Q: What does HSE06 hybrid DFT give for the (110) ZnRhRuTi surface (F-43m) (6.4 Å thick layer)?
A: The theoretical E_gap is 0.00 eV.

Task: estimate the HSE06 hybrid DFT result for the (010) In4AuPdSr2 surface (Amm2) (6.8 Å thick layer).
Answer: theoretical E_gap 0.00 eV

Task: estimate the HSEsol result for the (001) Mn4CaGe6 surface (I-42m) (8.7 Å thick layer).
Answer: theoretical E_gap 0.00 eV

Task: estimate the HISS result for the (100) surface of Mg4Ag3 (I4/mmm) (8.3 Å film).
Answer: theoretical E_gap 0.00 eV

Task: estimate the r2SCAN meta-GGA result for FeRu2Nb (P4/mmm).
Answer: theoretical E_gap 0.00 eV

Task: estimate the DD-RSH-CAM result for In2Ga3P3S3 (Pmm2).
Answer: theoretical E_gap 2.27 eV

Q: What does HSE06 hybrid DFT give for a sheet of PbGeI4 (C2/m) (1 monolayer)?
A: The theoretical E_gap is 2.97 eV.

Q: What does HSE06 hybrid DFT give for RbMnCl3 (P4/mbm) (remark: not the ground state)?
A: The theoretical E_gap is 3.59 eV.

Q: What does HSE12 give for the (11-20) CaRbCO3F surface (P-6m2) (10.2 Å thick layer)?
A: The theoretical E_gap is 5.91 eV.

Task: estimate the HISS result for a (110) film of ordered Hf0.5Zr0.5Ag (around 7 Å in thickness).
Answer: theoretical E_gap 0.00 eV

Q: What does rVV10 give for Nb2PdTeSe5 (Cm)?
A: The theoretical E_gap is 0.00 eV.

Q: What does r2SCAN meta-GGA give for the (100) PtY5S4 surface (I4/mmm) (3.9 Å thick layer)?
A: The theoretical E_gap is 0.00 eV.

Task: estimate the HSE06 hybrid DFT result for the (10-10) C14 Cr2Ti surface (P6_3/mmc) (4.2 Å thick layer).
Answer: theoretical E_gap 0.00 eV

Task: estimate the HSE06 hybrid DFT result for Cs4Au2AsP (Amm2).
Answer: theoretical E_gap 1.46 eV

Task: estimate the DFT (PBEsol) result for the (001) Ni3La2Si2 surface (C2/m) (17.8 Å thick layer).
Answer: theoretical E_gap 0.00 eV

Task: estimate the HSE06 hybrid DFT result for the (001) Mo2Nb surface (I4/mmm) (14.3 Å thick layer).
Answer: theoretical E_gap 0.00 eV

Task: estimate the HISS result for the (110) Zn2IrTa surface (F-43m) (6.5 Å thick layer).
Answer: theoretical E_gap 0.00 eV

Q: What does r2SCAN meta-GGA give for the (001) surface of Cr2As (P4/nmm) (18.7 Å film)?
A: The theoretical E_gap is 0.00 eV.

Task: estimate the r²SCAN+rVV10 result for B31 nickel monosilicide.
Answer: theoretical E_gap 0.00 eV
Measurements on NiSi (Pnma) find a band gap of 0 eV (a metal, no gap).

Q: What does DFT-LDA give for AgScP2Se6 (P-31c)?
A: The theoretical E_gap is 1.54 eV.

Task: estimate the HSE12s result for InIrZrMg (F-43m).
Answer: theoretical E_gap 0.99 eV

Task: estimate the HSE06 hybrid DFT result for YScSi3Ge3 (C2/m).
Answer: theoretical E_gap 0.00 eV

Q: What does HISS give for the (100) surface of AuSn5Sb4 (I4/mmm) (4.2 Å film)?
A: The theoretical E_gap is 0.00 eV.

Task: estimate the DFT (PBEsol) result for Zr2NiS4 (Cm).
Answer: theoretical E_gap 0.00 eV

Task: estimate the OFR2 result for a (010) film of Ni2PdP (≈8-Å-thick layer with the outermost Pd substituted by Pt, indices in the ordered crystal's lattice basis).
Answer: theoretical E_gap 0.00 eV

Task: estimate the r²SCAN+SOC result for the (010) Al2GaP2Sb surface (Cm) (6.0 Å thick layer).
Answer: theoretical E_gap 0.59 eV

Q: What does HSE06 hybrid DFT give for the (10-10) Ga2PtMg6 surface (P-62m) (20.1 Å thick layer)?
A: The theoretical E_gap is 0.00 eV.

Task: estimate the r²SCAN+D3(BJ)-ATM result for Al3ScAs4S16 (I-4).
Answer: theoretical E_gap 1.74 eV

Task: estimate the r2SCAN meta-GGA result for the (100) surface of BaMgAu2Zn (I-4m2) (4.3 Å film).
Answer: theoretical E_gap 0.00 eV

Task: estimate the r²SCAN+SOC result for the (110) Au3Pd2Ca2 surface (C2/m) (12.0 Å thick layer).
Answer: theoretical E_gap 0.00 eV

Task: estimate the HSE06 hybrid DFT result for In2IrLa (Cmcm).
Answer: theoretical E_gap 0.00 eV

Q: What does BEEF-vdW give for Sn5AuP4 (I4/mmm)?
A: The theoretical E_gap is 0.00 eV.